Q: What does LDA give for hexagonal Bi3(TeO6)(BO3) (P63)?
A: The formation energy from the elements is -1.73 eV per atom.

Task: estimate the r²SCANh result for orthorhombic PrLuSe3 (Cmcm) (geometry from r2SCAN plus rVV10 nonlocal correlation) (remark: 4f levels left out).
Answer: theoretical VBM–CBM gap 1.21 eV
Experimentally, it has a band gap of 1.56 eV (powder, diffuse reflectance).

Task: estimate the r²SCAN0 result for cubic BaZrO3 (Pm-3m) (remark: of the electrons alone, at long wavelengths).
Answer: optical index n 2.01 and linear birefringence 0.000

Q: What does rev-vdW-DF2 give for Au?
A: The elastic tensor component C33 is 168 GPa, the elastic tensor component C44 is 29.9 GPa and the elastic tensor component C66 is 29.9 GPa.
Measurements on it find a C44 of 42 GPa (cubic, single crystal, 296.5 K).